Calculated properties

InGa5B2P8 [R3m] (+0.8% [0001] uniaxial strain) was studied in DFT-PBEsol (remark: doubtful: the gap is so narrow that the bands may be crossed or inverted), where its theoretical smallest direct gap equals 0.028 eV.

Within DFT-HSE06, Ag2PbS3 [Cmc2_1] is found to have a theoretical smallest direct gap of 0.258 eV.

Within HISS, chrysene (C18H12) (at 2 GPa) is found to have a theoretical smallest direct gap of 3.294 eV and a hole effective mass mh* harmonically averaged over directions of 1.487 m0. Experimentally, C18H12 (C2/c) at ambient pressure has an optical gap of 3.3 eV (20 K, transmission EELS).

Within DFT-HSE06, KNaSr2Cl6 [R3] (-1.6% (10-10) biaxial strain) is found to have a theoretical smallest direct gap of 6.657 eV, a strain energy per atom of 1.685 meV atom⁻¹ and an average of the two in-plane principal stresses (tension taken as positive) of -0.454 GPa.

Within DFT-HSE06, AgZn2GaO4 [I-42m] (at 4 GPa) is found to have a theoretical smallest direct gap of 1.936 eV.

Within B1WC, Sr3Y2MoO9 [P-3m1] is found to have a theoretical smallest direct gap of 3.233 eV.

Within mTASK, HfPtTe4 [P1] is found to have a theoretical smallest direct gap of 0.452 eV.

HfTiS3Se [Cm] (lattice fixed to that of HfZrS3Se) was studied in r2SCAN+D3(BJ), where its theoretical smallest direct gap equals 0.607 eV.

Within DD-r2SCANH, naphthalene (C10H8) is found to have a theoretical smallest direct gap of 5.293 eV. Measurements on C10H8 (P21/c) find an optical gap of 3.9 eV (lowest singlet exciton).

Sn6SSeTe4 [P-3m1] (lattice fixed to that of Ge6SSeTe4) was studied in DFT-HSE06 (remark: doubtful: the k-points may have missed a band edge, or a crossing of bands), where its theoretical smallest direct gap equals 0.221 eV.

Within DFT-HSE06, Ba2BiAsO2Te3 [Cm] is found to have a theoretical smallest direct gap of 1.658 eV.

Within DFT-HSE06, Zn2Hg2S3Te [R3m] is found to have a theoretical smallest direct gap of 0.530 eV.